Calculated properties

ordered NaBr0.5Cl0.5(21-34) surface (R-3m, no. 166) by r2SCAN+rVV10 → γ_surf 0.4 J m-2
HfTaRe(0 1 1) surface (Imma, no. 74) by r2SCAN → vacuum work function 3.0 eV
Y2Mo2C3 (C2/m, no. 12) by r2SCAN → bulk modulus K 165 GPa
AgAu3S2(20-25) surface (R-3m, no. 166) by r2SCAN → γ_surf 0.4 J m-2
Er2Cu11Ga6 (R-3m), (10-11) surface by RPBE → ΔE_H (RPBE) -0.30 eV, ΔE_S (RPBE) -1.68 eV, RPBE adsorption energy difference E_ads(H) − E_ads(S) 1.38 eV
Sr2Ti3O8 (C2/m, no. 12) by r2SCAN → calculated density 4.29 g cm⁻³, formation energy ΔE_cp relative to the most competing phases 46 meV/atom, E_coh per atom 6.47 eV per atom
dipotassium cyanamide (C2/m, no. 12) by evGW0 → calculated band gap 6.3 eV
potassium metazirconate(0 1 1) surface (Pnma, no. 62) by r2SCAN → ionization potential 3.8 eV
Zr2FeGe2 (C2/m, no. 12) by r2SCAN → bulk modulus K 137 GPa
CaBi2O6 (P-31m) by DD-r2SCANH with spin-orbit coupling → offset of the lowest direct gap above the band gap computed with DD-r²SCANH 0.26 eV
Mg6Ni(1 2 2) surface (P-1, no. 2), no spin by r2SCAN → vacuum work function 3.9 eV
CeCoAl4 (Pmma) by r2SCAN → cell volume per atom 18 Å3/atom
Ag5Au2 (C2/c) by r2SCAN → cell volume per atom 17 Å3/atom
Pb16O15S (P1, no. 1), no spin by HSE06+D3 → formation enthalpy -1.0 eV per atom
(NO2)AsF6 (C2/m), start: r²SCAN by G₀W₀@r2SCAN → smallest direct energy gap from single-shot GW with r²SCAN orbitals and eigenvalues 9.64 eV, r2SCAN-based G0W0 direct–fundamental gap difference 0.05 eV
Ba3Ta6Si4O26 (P-62m) by HSE06 → cell volume per atom 14 Å3/atom; vs observed: volume = 13.98 Å³/atom (diffraction)